First-principles data

* MnCaCs₂F₆ (Fm3̄m), neutral antisite Ca on the Cs sublattice (Ca_Cs), 30-atom host supercell: DD-PBE0 theoretical widest gap near the Fermi level 4.433 eV, theoretical gap between filled and empty levels 2.701 eV, net spin moment of the cell 14 μB, largest spin moment on one atom 4.517 μB
* Na3InP2O8 (C2/m), neutral O vacancy (site 1 of 3), 42-atom cell: DD-RSH-CAM theoretical widest gap near the Fermi level 6.614 eV, theoretical gap between filled and empty levels 6.614 eV
* Zn₂MgSe₂Te (P3m1), neutral antisite Te on the Se sublattice (Te_Se) (site 3 of 4), 48-atom host supercell: HISS+SOC theoretical widest gap near the Fermi level 1.405 eV, theoretical gap between filled and empty levels 1.405 eV
* LaLuSc2O6 (Imm2), N substituting for O (site 3 of 3), 1 in 18: HISS (remark: doubtful) theoretical widest gap near the Fermi level 3.100 eV
* AlIn₂Sc₃N₆ (Pmm2), neutral vacancy on the In sublattice (V_In) (site 1 of 2), 48-atom host supercell: r²SCAN (remark: doubtful: the moment doesn't fit the electron count, so bands are partly filled on this k-mesh) theoretical widest gap near the Fermi level 1.712 eV, theoretical gap between filled and empty levels 0.000 eV
* rhombohedral AlLaO₃ (R3̄c), substitutional Hg impurity at the Al site (Hg_Al), sublattice concentration 1/14: GGA-PBEsol theoretical widest gap near the Fermi level 3.342 eV, theoretical gap between filled and empty levels 0.000 eV; vs measured: undoped AlLaO3 (R-3c): band gap = 5.6 eV (single crystal, optical measurement)
* CaF2 (Fm-3m), K substituting for Ca, 25% K: PBEsol+D3 theoretical widest gap near the Fermi level 6.954 eV, theoretical gap between filled and empty levels 0.000 eV; vs measured: undoped CaF2 (fluorite, Fm-3m): band gap = 12.0 eV
* langasite Ba₃Fe₃Si₂TaO₁₄, neutral native Fe interstitial (Feᵢ), 46-atom host supercell: r²SCAN (remark: not the ground state) theoretical widest gap near the Fermi level 0.471 eV, theoretical gap between filled and empty levels 0.139 eV
* ordered In₀.₅Al₀.₅As (P3m1), substitutional Si impurity at the Al site (Si_Al), sublattice concentration 1/9: vdW-DF3-opt2 theoretical widest gap near the Fermi level 0.208 eV, theoretical gap between filled and empty levels 0.000 eV
* PtNa₂Te₂ (Cmc2₁): DD-PBE0 theoretical widest gap near the Fermi level 1.367 eV, theoretical gap between filled and empty levels 1.367 eV
* M'-TaLuO₄, substitutional Na impurity at the Lu site (Na_Lu), sublattice concentration 1/4: mBEEF theoretical widest gap near the Fermi level 3.512 eV, theoretical gap between filled and empty levels 0.000 eV
* AgBiW2O8 (C2/m), neutral O vacancy (site 3 of 5), 24-atom cell: CAM-B3LYP theoretical widest gap near the Fermi level 4.638 eV, theoretical gap between filled and empty levels 4.638 eV